HSE06 run on rhombohedral LaAlO3 in R-3c, rhombohedral finished: calculated band gap = 5.31 eV [measured: band gap 5.6 eV (single crystal, optical measurement)]
r²SCAN run on CsRb2LuNb2O8 in P-3m1, trigonal finished: calculated band gap = 4.98 eV
HSE06 run on monoclinic InVO4 in C2/m, monoclinic finished: calculated band gap = 4.53 eV
HSEsol run on Mg4HgAl2Te8 in I-4m2, tetragonal finished: calculated band gap = 1.75 eV
DD-r2SCANH with spin-orbit coupling run on Y2O2(O2) in P3121 finished: calculated band gap = 6.92 eV
r²SCAN run on CsK2LuNb2O8 in P-3, trigonal finished: calculated band gap = 4.96 eV
G0W0 with spin-orbit coupling run on CsK3Ge9 in I4mm, tetragonal finished: calculated band gap = 2.01 eV
r²SCAN run on NaCuTa2O6 in P4_2/nmc, tetragonal finished: calculated band gap = 0.25 eV
r²SCAN run on Ti4Pt3Be5 in Amm2, orthorhombic finished: calculated band gap = 0.00 eV
G0W0 with spin-orbit coupling run on Ge2SiAs4 in I-4 finished: calculated band gap = 0.47 eV
r²SCAN run on ordered Hf0.875Zr0.125O2 in I-4m2, tetragonal finished: calculated band gap = 5.10 eV
r²SCAN run on Sn2GeN4 in Fd-3m, cubic finished: calculated band gap = 1.16 eV